Crystal  Space group  Case  Theory  Remark  top zone-centre optical mode [1/cm]  experiment
KIrS2  R3m  ε_[0001] = +3%, uniaxial  PET-OMAD-S+D3(BJ) (machine-learned potential)  without LO-TO splitting  352  -
InGaP2  Cmmm  at 6 gigapascals  r2SCAN+D3(BJ)  without LO-TO splitting  422  InGaP2 (alloy, F-43m) at ambient pressure: highest zone-centre phonon 372 cm⁻¹ (infrared transmission)
Ga5AlP4Sb2  Pmm2  -  MACE-MPA-0 (machine-learned potential)  without LO-TO splitting  393  -
Hf4InAl  P-6m2  -  DFT (PBEsol)  without LO-TO splitting  277  -
Cd3HgTe4  Pmm2  -  r2SCAN meta-GGA  without LO-TO splitting  151  -
8H-SiC  P63mc  +0.5% isotropic strain within the (0001) plane  DFT (PBEsol)  without LO-TO splitting  935  unstrained SiC (3C (zinc blende), F-43m): highest zone-centre phonon 797.5 cm⁻¹ (292 K, FTIR reflectance)
TiPd2Sn  I4/mmm  -  r2SCAN meta-GGA  without LO-TO splitting  202  -
2H-TaS2  -  ε_[1-100] = +1.5%, uniaxial  rVV10  without LO-TO splitting  382  unstrained TaS2 (2H, P63/mmc): highest zone-centre phonon 404 cm⁻¹ (single crystal, 300 K, Raman spectroscopy)
CaRh2InSi  I4mm  at 5 gigapascals  DFT (PBEsol)  without LO-TO splitting  400  -
Ca2SrBr6  P-62m  -  r2SCAN meta-GGA  without LO-TO splitting  172  -
MgHg2Zn2S5  Imm2  -  DFT (PBEsol)  without LO-TO splitting  376  -
BaBi2O4  C2/m  +2.4% biaxial strain in the (100) plane, other dimensions held  rVV10  without LO-TO splitting  616  -
MoRh3Zn2  P4/mmm  -  DFT (PBEsol)  without LO-TO splitting  252  -
Y2Pt3NiAl2  P3m1  -  PET-OMat-S (machine-learned potential)  without LO-TO splitting  303  -
CaPt4Ag  F-43m  -  DFT (PBEsol)  without LO-TO splitting  251  -
InAl3N2As2  P3m1  -  HSE06 hybrid DFT  without LO-TO splitting  701  -
Pb2AlTaO6  R-3  -  HSE06 hybrid DFT  without LO-TO splitting  844  -
ScInAl2N4  R-3m  at 2.5 gigapascals  r2SCAN meta-GGA  without LO-TO splitting  753  -
HgPAs  R3m  -  DFT (PBEsol)  without LO-TO splitting  417  -
NiZrO3  R-3  +0.5% biaxial strain in the (10-10) plane  DFT (PBEsol)  without LO-TO splitting  636  -
In2AlP2N  P3m1  -  DFT (PBEsol)  without LO-TO splitting  503  -
Ba3Al2MoO9  P-3m1  -  DFT (PBEsol)  without LO-TO splitting  740  -
NbRuPtPd  Pmmm  -  r2SCAN meta-GGA  doubtful: differences from other cells or methods may come from unequal k-meshes, smearings or other settings; without LO-TO splitting  211  -
SiSSe  C2/m  -1.5% isotropic strain within the (001) plane  rVV10  without LO-TO splitting  546  -
CsNaSn2Sb2  P-3m1  -  SevenNet-l3i5 (machine-learned potential)  without LO-TO splitting  124  -
Ba2HfS2Se2  I4/mmm  -  HSE06 hybrid DFT  without LO-TO splitting  345  -
Sc6YInO12  R-3  on the lattice of Sc6YGaO12  MACE-MPA-0 (machine-learned potential)  without LO-TO splitting  634  -
ScCuZnAl  F-43m  -  r2SCAN meta-GGA  without LO-TO splitting  275  -
brookite TiO2  -  -  HSE06 hybrid DFT  without LO-TO splitting  881  TiO2 (rutile, P42/mnm): highest zone-centre phonon 826 cm⁻¹ (Raman)
KLiO  Cmce  +2.25% shear strain between [100] and [010]  r2SCAN+D3(BJ)  without LO-TO splitting  699  -
SnSi3Ge4  R3m  -  DFT (PBEsol)  without LO-TO splitting  392  -
GaAl2B2N5  Cm  -  r2SCAN meta-GGA  without LO-TO splitting  1009  -